Experimentally, TiCo2Sn (Fm-3m) has an ordered moment of 1.03 μB (for Co, Moment per Co). With mBEEF, we obtain for TiCo2Sn [P4/mmm] an average DOS within approximately ±0.2 eV of the Fermi level of 0.228 states/eV per atom, a mean Fermi velocity ⟨vF⟩ of 5.212 10⁵ m/s, a spin polarisation in the vicinity of the Fermi level of 55.03 % and a largest on-site spin moment of 1.297 μ_B.
With SCAN, we obtain for AlIn2As2Sb [P-3m1] (on the lattice of In2AlP2Sb) an average DOS within approximately ±0.2 eV of the Fermi level of 0.401 states/eV per atom.
Calculations on VC [P-6m2] with GW (G₀W₀@PBE) yield an average DOS within approximately ±0.2 eV of the Fermi level of 0.719 states/eV per atom and a spin polarisation in the vicinity of the Fermi level of -5.70 %.
With r²SCAN, we obtain for SrPd5Ge2 [Immm] (at 12 GPa) an average DOS within approximately ±0.2 eV of the Fermi level of 0.357 states/eV per atom.